formula	space group	case	lab value	theory	remark	result
TeO₂Se	No. 123	-	-	DFT-PBE	-	average volume per atom 21.4 Å3/atom
MgH₂MoO₅	No. 2	+2% uniaxial deformation along [001]	-	PBE0@PBE	-	calculated band-gap energy 6.57 eV
InGaNAs	R3m	-	-	SevenNet-0 (machine-learned potential)	-	incompressibility 70 GPa
cubic AlN	No. 216	(110) biaxial strain, ε = +0.8%	unstrained AlN (hexagonal, P63mc): density = 3.255 g/cm³ (298 K)	DFT-PBE	-	D_calc 3.155 g/cm^3; mean nearest-neighbor separation 1.910 Å; shortest center-to-vertex distance in the N coordination polyhedron 1.910 Å; longest N–X distance (X = first-shell neighbor) 1.917 Å; perpendicular strain ε_⊥ along the (110) normal -0.360 %
Co3Pt2Cu3Al8	Pmm2	-	-	vdW-DF-C09	-	calculated band-gap energy 0.00 eV
GeSi₄C₅	No. 156	-	-	DFT-PBE	-	CBM effective mass 0.37 m_e
B2PN	-	sheet, +1.5% biaxial strain in its plane	-	GFN1-xTB (tight binding)	-	E(ε) − E(0) 12.33 meV/atom; mean in-plane 2D stress (positive = tensile) 3.518 N/m
CuIn₃As₂Se₂	No. 115	-	-	DFT-PBEsol	-	lattice constant a 4.229 Å; c 11.71 Å; D_calc 5.676 g/cm^3; mean nearest-neighbor separation 2.544 Å
Th₂CeO₆	No. 71	uniaxially strained by +1.6% along [001], zero transverse strain	-	r2SCAN+D4	doubtful	CBM effective mass 6.86 m_e
hcp V	-	-	-	PBE+SOC	-	N(E) within ~0.2 eV of E_F 1.713 states/eV per atom
Ga3NO3	P63/m	-2.4% biaxial strain in the (10-10) plane	-	PET-MAD-S 1.6 (machine-learned potential)	-	E(ε) − E(0) 10.24 meV/atom; average in-plane normal stress (+ tensile, − compressive) -5.345 GPa
Cs₂PdF₆	No. 225	-2% uniaxial deformation along [111]	unstrained Cs2PdF6 (Fm-3m): volume = 20.25 Å³/atom (diffraction)	WC	-	average volume per atom 18.6 Å3/atom